First-principles data

According to DFT-PBEsol, Au2BiScO4 (P-3m1, trigonal) (at the lattice parameters of Au2BiGaO4) has an electron effective mass of 0.38 electron masses.
At the TASK level, InGa2AlAs4 (Cm, monoclinic) (under uniaxial strain of -1.5% in the [001] direction) shows an electron effective mass of 0.19 electron masses.
At the DFT-PBEsol level, ScInAlN3 (I4mm, tetragonal) (remark: doubtful) shows an electron effective mass of 0.30 electron masses.
According to WC+SOC, cubic perovskite GeTiO3 (remark: doubtful) has an electron effective mass of 0.27 electron masses.
When Zn3InGaO6 (R-3m) is measured, the electron mass is 0.2 m_e (Seebeck coefficient against carrier density). At the DFT-PBEsol level, Zn3InGaO6 (R3m, rhombohedral) (remark: doubtful: the differences between the cells may be largely numerical noise or rounding) shows an electron effective mass of 0.18 electron masses.
According to DFT-PBEsol, a nanosheet of BiSb5Se3Te6 (-1.5% uniaxial strain along the shortest lattice vector) has an electron effective mass of 0.10 electron masses.
At the DFT (LDA) level, SnWO5 (I4mm, tetragonal) shows an electron effective mass of 1.33 electron masses.
According to DFT-r2SCAN, Cd3Zn3S5Te (P3m1, trigonal) has an electron effective mass of 0.16 electron masses.
At the DFT-r2SCAN level, Pb2CO3Br2 (P4/mbm, tetragonal) (at 7.5 gigapascals) shows an electron effective mass of 0.52 electron masses.
At the DFT (LDA) level, Ba2ZrSnO6 (P4/mmm) shows an electron effective mass of 0.40 electron masses.
According to rev-vdW-DF2, In3GaSe2S2 (P3m1, trigonal) (remark: doubtful: the gap is so narrow that the bands may be inverted) has an electron effective mass of 0.08 electron masses.
According to DFT-r2SCAN, HfZrGe2O8 (I-4, tetragonal) has an electron effective mass of 0.95 electron masses.
In experiments on unstrained TiO2 (anatase, I41/amd), the electron mass is 1 m_e (single crystal). According to GFN1-xTB (tight binding), TiO2 (P3221, trigonal) (biaxial ε∥ = +2.4%, (0001) plane) has an electron effective mass of 2.06 electron masses.
At the PBE+D3 level, CuBiO2 (P3m1, trigonal) shows an electron effective mass of 0.54 electron masses.
According to DFT-PBE, WMoSe2Te2 (Imm2) (+3% uniaxial strain along [001], other dimensions held) has an electron effective mass of 0.59 electron masses.
According to revPBE, YSc2In2N5 (R3m, rhombohedral) has an electron effective mass of 0.55 electron masses.